First-principles data

PBEsol run on tetragonal MoBaO4, (001) biaxial strain, ε = +3% finished: calculated bandgap = 4.0 eV [experiment: unstrained MoBaO4 (scheelite, I41/a): optical gap 4.47 eV (powder, ball-milled 30 min at 850 rpm, crystallite size 27 nm, UV-Vis absorption)]
r2SCAN run on NiCu2Ir5 in R-3m finished: D(E) averaged from about 0.2 eV below to about 0.2 eV above EF = 1.254 states/eV per atom
HSE12s+SOC run on Hg2Zn5O7 in I-4m2 finished: calculated Eg (direct) = 0.752 eV, harmonic mean of the directional hole effective masses = 0.818 m_e
LDA run on CoRu5W2 in Amm2 finished: cell volume per atom = 13 A^3/atom
PBEsol run on Sc2YS3 in P-3m1, uniaxial [11-20] strain of -2% finished: cell volume per atom = 18 A^3/atom
rVV10 run on ordered ZrSe1.2Te0.8 in P-3m1 finished: bulk elastic modulus = 32 GPa
PBEsol run on NiCo2FeMn in Fmm2, (001) plane strained biaxially by +2.4%, remaining dimensions unchanged finished: D(E) averaged from about 0.2 eV below to about 0.2 eV above EF = 1.502 states/eV per atom, spin polarization ratio near the Fermi energy = -11.58 %, highest spin moment of any atom = 2.302 μB, elastic strain energy = 18.26 meV atom⁻¹, average of the two in-plane principal stresses (tension taken as positive) = 10.74 GPa
rev-vdW-DF2 run on VMo3S2Se6 in Pm, (001) biaxial strain, ε = -2.4% finished: D(E) averaged from about 0.4 eV below to about 0.4 eV above EF = 0.321 states/eV per atom, elastic strain energy = 15.92 meV atom⁻¹, average of the two in-plane principal stresses (tension taken as positive) = -5.648 GPa
MACE-MPA-0 (machine-learned potential) run on Ir3CoLa2B4C2 in P42/mcm finished: shear sound speed (polycrystalline) = 2.494 km/s, θD from elastic constants = 356.4 K
r²SCAN+rVV10 run on HfN in P63/mmc (remark: doubtful) finished: avg. Fermi velocity vF = 5.123 10⁵ m/s
r²SCAN+D3(BJ) run on ordered Sr0.5Ca0.5P2O4 in Cm finished: D_calc = 2.905 g cm⁻³, mean NN distance = 1.709 Å, lattice parameter along the a axis = 16.68 Å, lattice parameter b = 4.093 Å, c = 6.376 Å, β (conventional cell) = 94.63 degrees
PBEsol run on cubic perovskite FeBaO3, uniaxial [001] strain of -1.2% finished: net magnetization = 0.7 Bohr magnetons per atom [experiment: unstrained FeBaO3 (cubic perovskite, Pm-3m): saturation moment per atom 0.7 μB (powder, in a saturating field, magnetisation)]
PBEsol run on 4H-ZnS in P63mc, started as P63mc finished: lowest zone-centre optic mode frequency (negative when imaginary) = 55.42 1/cm, mean clamped-ion dielectric constant = 6.061, isotropically averaged refractive index n(λ → ∞) = 2.462, Δn (ne − no) = 0.012 [experiment: ZnS (ZnS type): electronic permittivity 5.07; ZnS (wurtzite, P63mc): size of the birefringence 0.02; ZnS (zincblende, F-43m): refractive index 2.36 (single crystal, n0)]
revTPSS run on CdSe in R3m finished: cell volume per atom = 29 A^3/atom [experiment: CdSe (P63mc): volume 28.05 Å³/atom (diffraction)]
r²SCAN+rVV10 run on CoCs2SeSF in Cm, +2% strain along the [11-20] axis, no transverse cell relaxation finished: harmonic mean of the directional hole effective masses = 2.325 m_e, elastic strain energy = 2.715 meV atom⁻¹, σ (uniaxial, tension positive) = 1.864 GPa
PET-MAD-S 1.6 (machine-learned potential) run on SrPb4Te5 in R-3m finished: cell volume per atom = 36 A^3/atom
r²SCAN+D3(BJ) run on C6H5FN2 in P-1, P = 3 GPa (remark: doubtful) finished: harmonic mean of the directional hole effective masses = 4.140 m_e
PBEsol run on BaLaO6I in P312, on the lattice of BaLuO6I finished: harmonic mean of the directional hole effective masses = 1.397 m_e
PET-OMat-S (machine-learned potential) run on ordered Sn0.1Ge0.1Si0.8 in Imm2 finished: ΔEf = 0.1 eV per atom
r2SCAN run on Pt2Ti5Ta in P-4m2, constrained to the TaTi5Fe2 lattice finished: C33 = 381.6 GPa, C44 = 81.34 GPa, Poisson's ratio (Voigt–Reuss–Hill average) = 0.329, longitudinal sound velocity vl (polycrystalline) = 5.716 km/s, shear sound speed (polycrystalline) = 2.886 km/s, θD from elastic constants = 391.4 K
PET-OMat-S (machine-learned potential) run on CoNi2Ge4 in R-3m finished: lowest zone-centre optic mode frequency (negative when imaginary) = 99.67 1/cm
SevenNet-l3i5 (machine-learned potential) run on Y2TaNbO8 in P2 finished: cell volume per atom = 13 A^3/atom
MACE-MPA-0 (machine-learned potential) run on Zn3Al2O6 in R3m finished: cell volume per atom = 11 A^3/atom
r2SCAN run on ordered Mg3Si0.5Ge1.5 in Cm finished: ΔEf = -0.1 eV per atom
r²SCAN-L run on HgLi2SiSSe3 in Cm (remark: doubtful) finished: harmonic mean of the directional hole effective masses = 1.150 m_e
r2SCAN run on Mo2PtSi2 in C2/m finished: cell volume per atom = 15 A^3/atom
HSE06 run on NpH2 in Fm-3m, +0.8% biaxial strain in the (001) plane (remark: not the ground state; doubtful: the cells may be in different spin or electronic states, so their differences needn't come from the stated change) finished: elastic strain energy = -4.885 meV atom⁻¹, average of the two in-plane principal stresses (tension taken as positive) = -0.673 GPa
PET-OMat-S (machine-learned potential) run on Mg4La3Sr in I41/amd finished: cell volume per atom = 32 A^3/atom
PET-OMat-S (machine-learned potential) run on wurtzite-stannite ZnCu2GeSe4 finished: G_VRH = 27.80 GPa, VRH Young's modulus = 72.10 GPa, Poisson's ratio (Voigt–Reuss–Hill average) = 0.297, longitudinal sound velocity vl (polycrystalline) = 4.238 km/s, shear sound speed (polycrystalline) = 2.279 km/s, θD from elastic constants = 268.2 K [experiment: ZnCu2GeSe4 (I-42m): Debye temperature 260 K (polycrystal, from elastic constants, from ultrasonic pulse-echo speeds of sound)]
PBEsol run on TiNb2Ba3O9 in P-3m1, P = 5 GPa finished: D(E) averaged from about 0.4 eV below to about 0.4 eV above EF = 0.220 states/eV per atom
r2SCAN run on GaMg5Mn2 in Pbam finished: cell volume per atom = 19 A^3/atom
LDA run on ZnCo2W in P4/mmm, (001) biaxial strain, ε = -2.4% finished: D(E) averaged from about 0.2 eV below to about 0.2 eV above EF = 0.768 states/eV per atom, avg. Fermi velocity vF = 3.758 10⁵ m/s, average of the two in-plane principal stresses (tension taken as positive) = -8.327 GPa